HfSi3O8 (Immm, orthorhombic) by PBE -> cell volume per atom 9.3 Å³/atom
β-germanium monotelluride by PBEsol -> cell volume per atom 25.8 Å³/atom [expt.: volume 27.27 Å³/atom (diffraction)]
CdZnSe2 (P3m1, trigonal) by r2SCAN -> cell volume per atom 25.6 Å³/atom
tungsten disulphide (WS2) (P6_3/mmc, hexagonal) by PET-OMAD-S+D3(BJ) (machine-learned potential) -> cell volume per atom 16.5 Å³/atom [expt.: volume 17.68 Å³/atom (diffraction)]
Ba4Ti2PtO10 (Cmce, orthorhombic), +3% uniaxial strain parallel to [010] by PBEsol -> cell volume per atom 14.8 Å³/atom [expt.: unstrained Ba4Ti2PtO10 (Cmce): volume 14.81 Å³/atom (diffraction)]
K2HgTiTe4 (I-42m, tetragonal) by MACE-MPA-0+D3(BJ) (machine-learned potential) -> cell volume per atom 32.6 Å³/atom
CrFeCoAg (F-43m) by PET-OMat-S (machine-learned potential) -> cell volume per atom 14.0 Å³/atom
TaW (Cmme, orthorhombic), (100)-plane biaxial strain: +0.5% by PET-OMAD-S (machine-learned potential) -> cell volume per atom 16.7 Å³/atom
TiTaSi2 (P-6m2), -1.2% biaxial strain in the (010) plane by PBEsol -> cell volume per atom 15.1 Å³/atom
Ti3Nb3Al2C4 (P3m1) by PET-OMat-S (machine-learned potential) -> cell volume per atom 13.3 Å³/atom
TaNb2C3 (R32), +3% uniaxial strain along [0001] by revPBE -> cell volume per atom 11.9 Å³/atom
aluminium phosphide (AlP) (P6_3/mmc, hexagonal) by optB88-vdW -> cell volume per atom 25.3 Å³/atom
In3As2Sb (P3m1, trigonal) by PBEsol -> cell volume per atom 30.3 Å³/atom
Mg2SnZnO4 (I4mm, tetragonal) by PBEsol -> cell volume per atom 11.6 Å³/atom
Li2PbHfSe4 (Pmm2, orthorhombic), 1 GPa by LDA -> cell volume per atom 21.8 Å³/atom
BaPbN2C2S2Cl2 (Pm, monoclinic) by SevenNet-l3i5 (machine-learned potential) -> cell volume per atom 23.7 Å³/atom